Simulation summary

According to DFT-PBEsol, Hf2TiMnAl3 [P6mm] (+1% uniaxial strain along [11-20]) has a softest optical mode frequency at q = 0 (negative if unstable) of 113.6 cm⁻¹.
At the DFT (LDA) level, AgSr2Br5 [C2/c, no. 15] shows a conduction-band effective mass of 0.30 m0.
According to DFT-r2SCAN, Al5N2P2As [R3m, no. 160] (-2% uniaxial deformation along [1-100]) has a softest optical mode frequency at q = 0 (negative if unstable) of 59.76 cm⁻¹.
At the DFT-PBEsol level, CuSnAsSb [R3m, no. 160] shows a softest optical mode frequency at q = 0 (negative if unstable) of 32.28 cm⁻¹, an ab-plane electron-phonon resistivity at 300 K of 34.53 μΩ cm, a phonon-limited electrical resistivity ρ_c at 300 K of 47.78 μΩ cm, a λ of 0.586 and an electron mean free path (EMFP) at 300 K of 5.125 nm.
According to DD-RSH-CAM, β-cristobalite-type GeO2 [I-42d, no. 122] (+3% (001) biaxial strain) has a calculated electronic band gap of 8.42 eV. Experiment gives unstrained GeO2 (rutile, P42/mnm) a band gap of 4.68 eV (10 K, optical absorption).
At the DFT-PBEsol level, ordered Sc0.6In0.4N [R-3m, no. 166] shows a Debye temperature derived from elastic moduli of 639.1 K.
According to DFT-r2SCAN, ordered Ge0.25Si0.75 [P3m1, no. 156] (-1.2% (0001) biaxial strain) has a cell parameter a of 3.819 Å, a unit-cell parameter c of 6.415 Å, a density of 3.215 g/cm3, a ⟨d_NN⟩ of 2.353 Å, a minimum distance from Ge to its nearest neighbors of 2.363 Å and a maximum first-shell Ge–neighbour separation r_max of 2.408 Å.
At the DFT-PBEsol level, Ag4CuIn [P3m1, no. 156] shows a bulk modulus K of 107 GPa.